Calculated properties

With PET-MAD-S 1.6+D3(BJ) (machine-learned potential), we obtain for InAlGa2TeSe3 [Cm] ((100)-plane biaxial strain: -0.8%) a mean atomic volume of 27 Å^3/atom.

With DFT (LDA), we obtain for Al2Ga2P3As [P3m1] a mean atomic volume of 20 Å^3/atom.

In experiments on TaIrSi (Pnma), the volume is 14.64 Å³/atom (diffraction). Calculations on TaIrSi [F-43m] with TPSS yield a mean atomic volume of 17 Å^3/atom.

With AM05, we obtain for NaLiCdO2 [P3m1] a mean atomic volume of 13 Å^3/atom.

With SG4, we obtain for RuNiCuAl3 [Amm2] a mean atomic volume of 13 Å^3/atom.

With PET-OMAD-S+D3(BJ) (machine-learned potential), we obtain for Mg2Zn3O5 [I4/mmm] (+2% biaxial strain in the (001) plane) a mean atomic volume of 10 Å^3/atom.

With MS0, we obtain for LuCoSi [P4/nmm] a mean atomic volume of 16 Å^3/atom.

With DFT (r2SCAN), we obtain for BaMg2P2 [I4/mmm] a mean atomic volume of 24 Å^3/atom.

With HISS, we obtain for Hf2ZrAg [P4/mmm] a mean atomic volume of 22 Å^3/atom.

Calculations on Ti4InAlC2 [P-6m2] with DFT-PBEsol yield a mean atomic volume of 14 Å^3/atom.

Experiment gives unstrained CdCN2 (R-3m) a volume of 13.10 Å³/atom (diffraction). With DFT (r2SCAN), we obtain for CdCN2 [R-3m] (+0.75% uniaxial strain along [11-20]) a mean atomic volume of 13 Å^3/atom.

With hybrid DFT (HSE06), we obtain for Ca2Os2SiGeC [Cm] a mean atomic volume of 18 Å^3/atom.